As measured, Fe3Si (Fm-3m) has a saturation moment per atom of 1.2 μB (DO3, extrapolated to 0 K). Within DFT-PBEsol, D03 Fe3Si is found to have a total magnetic moment per atom of 1.19 Bohr magnetons per atom.

Within HSE06@PBE, ordered Hf0.5Zr0.5S2 in Pmmn, No. 59 is found to have a calculated smallest direct gap of 1.825 eV.

LuGaO3 in C2/m, No. 12 was studied in DFT-PBEsol, where its hole effective mass mh* harmonically averaged over directions equals 1.152 m_e.

A 2D form of CrTaSe4 was studied in HSEsol, where its total magnetic moment per atom equals 0.47 Bohr magnetons per atom.

In the lab, unstrained GaAs (F-43m) shows a shear modulus of 48.7 GPa and a Young's modulus of 116 GPa. Within PET-OMAD-S (machine-learned potential), GaAs in P63mc, No. 186 (fixed InAs cell) is found to have a shear modulus (VRH average) of 27.77 GPa, a Young's modulus E in the Hill approximation of 57.10 GPa, a stiffness matrix element C11 of 58.63 GPa, a stiffness matrix element C12 of 3.57 GPa, a stiffness matrix element C13 of -1.60 GPa and a stiffness matrix element C33 of 63.41 GPa.

Within DFT-PBEsol, Ti2Nb2VN5 in I4mm, No. 107 ((100) in-plane biaxial strain of +2%) is found to have a unit-cell edge length c of 21.77 angstrom, a mass density of 6.733 g/cm³, a mean NN distance of 2.103 angstrom, a minimum first-shell coordination distance d_min of Nb of 2.092 angstrom, a longest Nb bond length in the first coordination shell of 2.272 angstrom and an out-of-plane strain normal to (100) of -1.581 %.

A sheet of MoReS2Se2 (+4.5% uniaxial strain in its plane, at right angles to a shortest lattice vector) was studied in WC, where its density of electronic states g(E) within roughly 0.2 eV on either side of the Fermi level equals 0.496 states/eV per atom.

SnSi5Ge6 in P-4m2, No. 115 (applied [110]–[001] shear of +2.25%) was studied in GLLB-SC, where its effective mass of electrons equals 0.30 m_e.

In experiments on HfTiO4 (orthorhombic alpha-PbO2 type, disordered, Pbcn), the formation enthalpy is -2034 kJ/mol (powder, 298 K, oxide-melt solution calorimetry with tabulated oxide enthalpies). Within RPBE, ordered Hf0.5Ti0.5O2 in P21/c, No. 14 (remark: doubtful: it includes the strain energy of another functional's geometry) is found to have an E_f of -3.12 eV/atom.

A 2D form of GaS was studied in PBE0@PBE, where its EA equals 3.20 eV.

GeAs2S2Te2 in Cm, No. 8 (under 6 GPa) was studied in PET-OMat-S (machine-learned potential), where its mean atomic volume equals 23.0 Å^3/atom.

PtCoNi2Si4 in Pm (+0.8% uniaxial strain along [010]) was studied in DFT-PBEsol, where its calculated electronic band gap equals 0.00 eV.